Simulation summary

Calculations on PtCaP₂O₇ (Imma) with r2SCAN meta-GGA yield a volume of 12.7 Å³/atom.
Calculations on AcSrON (P4/mmm) with r2SCAN meta-GGA yield a volume of 19.4 Å³/atom.
Calculations on lanthanum silver silicide (LaAgSi) (Immm) with r2SCAN meta-GGA yield a volume of 23.6 Å³/atom.
Calculations on CePr5N6 (C2/m) with r2SCAN meta-GGA yield a volume of 17.3 Å³/atom.
Calculations on the Ca-Sn-Bi compound CaSnBi₂ (P4/mmm) with r2SCAN+rVV10 yield a volume of 29.8 Å³/atom.
Calculations on the Gd-Pt-Sn compound GdPtSn (Pnma) with r2SCAN meta-GGA yield a volume of 22.2 Å³/atom.
Calculations on BeSiO3 (Ibam) with r2SCAN meta-GGA yield a volume of 10.5 Å³/atom.
Calculations on cesium silver iridium chloride (Cs₂AgIrCl₆) (Fm3̄m) with r2SCAN+rVV10 yield a volume of 25.9 Å³/atom.
Calculations on the Ga-Sn-Bi compound GaSnBi (I4mm) with r2SCAN+rVV10 yield a volume of 25.3 Å³/atom.
With r2SCAN meta-GGA, we obtain for the Ru-Rh-Pt compound Ru₃Rh₂Pt (C2/m) a volume of 13.9 Å³/atom.
With r2SCAN meta-GGA, we obtain for holmium rhodium germanide (Ho₄Rh₇Ge₆) (Im3̄m) a volume of 16.9 Å³/atom.
Calculations on copper osmium fluoride (CuOs₂F₁₂) (P1̄) with r2SCAN+U+rVV10 yield a volume of 12.6 Å³/atom.
With r2SCAN meta-GGA, we obtain for the Au-Sn compound Au₇Sn₃ (C2/m) a volume of 20.4 Å³/atom.
Calculations on the Ba-Cu-Sn compound Ba₃Cu₂Sn₇ (Cmmm) with r2SCAN meta-GGA yield a volume of 28.5 Å³/atom.
Calculations on lanthanum yttrium sulfide (LaY₂S₄) (Cmcm) with r2SCAN meta-GGA yield a volume of 24.1 Å³/atom.
Calculations on Rb3AuS2 (R-3c) with r2SCAN+rVV10 yield a volume of 34.7 Å³/atom.
Calculations on the Pd-Au-Zn compound PdAu₂Zn₆ (C2/m) with r2SCAN meta-GGA yield a volume of 14.7 Å³/atom.
Calculations on CaLuGaO4 (Pnma) with r2SCAN meta-GGA yield a volume of 13.6 Å³/atom.
Calculations on Ca5Rh (Pnma) with r2SCAN meta-GGA yield a volume of 34.4 Å³/atom.
Calculations on C₁₈H₁₀F₁₂I₂N₂ (P1̄) with r2SCAN+rVV10 yield a volume of 11.6 Å³/atom. Experimentally, it has a volume of 12.74 Å³/atom (273 K, diffraction).
Calculations on the Co-Pd-Zn compound CoPd₆Zn (P4/mmm) with r2SCAN meta-GGA yield a volume of 14.4 Å³/atom.
With r2SCAN meta-GGA, we obtain for ZnPd2AuO6 (Cmmm) a volume of 11.4 Å³/atom.
With r2SCAN+rVV10, we obtain for K3Ce2AcS6 (C2/m) a volume of 28.9 Å³/atom.
Calculations on Y₂SbS (R3̄m) with r2SCAN+rVV10 yield a volume of 25.1 Å³/atom.